DFT results

Experimentally, Ba2CoO4 (P21/c) has an ordered moment of 2.69 μB (monoclinic, single crystal, for Co, 5 K, single-crystal neutron diffraction). Ba2CoO4 (P21/c, monoclinic) was studied in r²SCAN+U, where its maximum local magnetic moment equals 2.94 Bohr magnetons, its Js equals 0.00 T and its energy gain of the FM state over the most stable alternative spin configuration equals -9 meV per magnetic atom. Experiment gives BaS3 (P-421m) an optical gap of 2.6 eV (give or take 0.1, at room temperature, from a Tauc plot of transmittance, on a polycrystalline film). BaS3 (P-421m, tetragonal) was studied in evGW0, where its calculated energy band gap equals 3.2 eV. The (310) surface of CuPd5S8 (F-43m, cubic) was studied in r2SCAN, where its electron work function equals 5.4 eV. hexagonal antiperovskite Ba3SbN was studied in r2SCAN, where its G-modulus equals 13 GPa and its Young's modulus equals 34 GPa. Within r²SCAN+rVV10, the (121) surface of perovskite YScO3 is found to have an electron affinity at the semilocal level of 1.69 eV and an E_vac − E_VBM (semilocal DFT) of 6.76 eV. Ag2HgSiSeS3 (Cm) was studied in HISS, where its calculated HISS band gap equals 1.79 eV and its calculated excess of the smallest direct bandgap over the fundamental bandgap at the HISS level equals 0.17 eV. Cu4GaAl7O16 (P2/m) was studied in r²SCAN+U, where its G-modulus equals 92 GPa and its Young's modulus equals 240 GPa. Within r2SCAN, Fe7PtN2 (P4/mmm, tetragonal) is found to have an incompressibility of 207 GPa. HfTi3N4 (R-3m) was studied in r2SCAN, where its incompressibility equals 283 GPa. Sc5Sb4Se (I4/m, tetragonal) was studied in r²SCAN+rVV10, where its calculated density equals 5.44 g/cc, its formation energy with respect to competing phases equals 5 meV/atom, its E_coh equals 4.77 eV/atom and its D(EF) equals 0.25 per eV per atom. Within r2SCAN, the (001) surface of Ca3Rh2 (I4/mmm, tetragonal) is found to have a surface energy γ of 0.3 J/m². Within r²SCAN+rVV10, La8Te2S2I5 (P-3m1, trigonal) is found to have a calculated density of 6.14 g/cc, an E_coh of 4.80 eV/atom and a D(EF) of 0.634 per eV per atom.